Within PBEsol, Al2BN3 (space group P63mc) is found to have a calculated band gap of 4.2 eV.
Within LAK, Sn₃S₂Se₄ (space group No. 156) (-0.75% uniaxial strain parallel to [1-100]) is found to have a calculated band gap of 1.1 eV.
rock-salt titanium mononitride (space group No. 225) (+2.25% equibiaxial strain in (001)) was studied in optB86b-vdW, where its calculated band gap equals 0.0 eV. Measurements on unstrained TiN (rock-salt (B1), Fm-3m) find a band gap of 0 eV (a metal, no gap).
ordered GaP₀.₆As₀.₄ (space group No. 160) (at the lattice parameters of Al₅P₃As₂) was studied in r2SCAN0+D4, where its calculated band gap equals 2.7 eV. Experimentally, unstrained GaP0.6As0.4 (alloy, F-43m) has a band gap of 2.1 eV (300 K).
Cd₇SSe₃Te₃ (space group No. 8) was studied in r2SCAN, where its calculated band gap equals 0.0 eV.
ordered Ga₀.₈Al₀.₂As (space group No. 82) was studied in HSE06@PBE, where its calculated band gap equals 1.5 eV. In experiments on Ga0.8Al0.2As (alloy, F-43m), the band gap is 1.76 eV (film, low temperature, -400 mV bias, photocurrent onset).
Within r2SCAN, Na₂TlBC₂ (space group No. 187) is found to have a calculated band gap of 0.0 eV.
Within PBEsol, Cu₆Al₅ (space group No. 15) (+1% equibiaxial strain in (001)) is found to have a calculated band gap of 0.0 eV.